DFT results

## PdNiAg2 in Pmmm, no spin
rSCAN results
remark: doubtful: it includes the strain energy of another functional's geometry
energy relative to the ferromagnetic start: 28.67 meV per Ni atom

## GeO in Cmce, #64
SevenNet-0 (machine-learned potential) results
remark: doubtful: it includes the strain energy of another functional's geometry
formation energy: -1.1 eV per atom
measured: GeO (phase not stated): formation enthalpy = -255.2 kJ/mol, or -1.3226 eV/atom (298 K)

## In$_{2}$Ga$_{2}$As$_{3}$Sb in Cm, #8
PBEsol results
remark: doubtful: it includes the strain energy of another functional's geometry
formation energy: -0.2 eV per atom

## YLuTa$_{2}$O$_{8}$ in P2, #3, +1.2% biaxial strain parallel to (010)
r2SCAN results
volume: 12 Å³ per atom

## Sr$_{2}$HfSnO$_{6}$ in I4/m, #87
PBE results
computed smallest direct gap: 4.281 eV

## SnPtTe$_{4}$, nanosheet, under an in-plane biaxial strain of +1.2%
HSE03 results
computed band gap: 0.2 eV

## TiGeO$_{4}$ in Cmmm, #65, -0.5% biaxial strain parallel to (010)
PBEsol results
remark: without LO-TO splitting
highest zone-center phonon: 808 cm⁻¹

## Ir$_{2}$Ni$_{2}$SiGe$_{3}$ in Pm, #6
PET-OMat-S (machine-learned potential) results
lowest optical phonon at the zone centre (negative if imaginary): 92.79 cm⁻¹

## NbC in P6$_{3}$/mmc, #194
LAK results
density of states within about 0.2 eV of the Fermi level: 0.441 states/eV per atom
mean Fermi velocity: 6.063 10⁵ m/s

## AgC$_{6}$ in P6/mmm, #191
PET-OMAD-S (machine-learned potential) results
volume: 13 Å³ per atom

## ReSTe, nanosheet, constrained to the WSTe lattice
r2SCAN results
density of states within about 0.2 eV of the Fermi level: 1.107 states/eV per atom

## ZrSnS$_{4}$ in Cmmm, #65
PET-OMat-S (machine-learned potential) results
volume: 24 Å³ per atom

## Mg$_{2}$SnGeO$_{6}$ in R3, #146, at 2 GPa
revPBE+D3(BJ) results
remark: doubtful: the cell isn't fully relaxed
computed band gap: 3.1 eV

## NiAs-type MoN
PBE results
density of states within about 0.2 eV of the Fermi level: 0.486 states/eV per atom
mean Fermi velocity: 6.852 10⁵ m/s

## rock salt SnSe in Fm$\bar{3}$m, #225
HSE06 results
computed smallest direct gap: 0.284 eV
measured: SnSe (Pnma): smallest direct gap = 1.3 eV (bulk)

## chalcopyrite AgGaSe$_{2}$
PBE results
volume: 26 Å³ per atom
measured: volume = 24.42 Å³/atom (diffraction)

## IrMoO$_{5}$ in Amm2, #38, +4.5% biaxial strain parallel to (001)
PBE results
longest distance from O to its first shell of neighbours: 2.092 Å
strain normal to the (001) plane: -1.593 %

## rock salt NaCl, uniaxial strain ∥ [001]: +2%, transverse dimensions constant
LDA results
remark: doubtful
lowest optical phonon at the zone centre (negative if imaginary): 170.8 cm⁻¹

## ScZnSi in P$\bar{6}$m2, #187
PET-OMat-S (machine-learned potential) results
formation energy: -0.5 eV per atom

## InGaSSe in P$\bar{6}$m2, #187, +0.75% biaxial strain parallel to (0001)
PBE+D3(BJ) results
strain normal to the (0001) plane: -0.544 %

## WSnSe4 in Pmn21, at 2 GPa
rev-vdW-DF2 results
lattice constant a: 3.544 Å
lattice constant b: 6.862 Å
lattice constant c: 11.49 Å
density: 7.349 g/cm³
mean distance to the nearest neighbour: 2.546 Å
shortest distance from Sn to its first shell of neighbours: 2.712 Å

## AgBiO$_{2}$ in R$\bar{3}$m, #166, +0.5% biaxial strain parallel to (0001)
PBE results
lowest optical phonon at the zone centre (negative if imaginary): 31.80 cm⁻¹
mean electronic relative permittivity: 6.420
long-wavelength refractive index (mean over directions): 2.534

## Y$_{2}$ScAlO$_{6}$ in P$\bar{6}$m2, #187, under biaxial strain of +1% in the (0001) plane, other dimensions fixed
MACE-MPA-0 (machine-learned potential) results
energy relative to the unstrained cell: 2.574 meV/atom
mean in-plane stress, positive in tension: 3.107 GPa

## defect chalcopyrite HgGa2Se4 in I-4, -2% biaxial strain in the (001) plane
PET-MAD-S 1.6 (machine-learned potential) results
volume: 26 Å³ per atom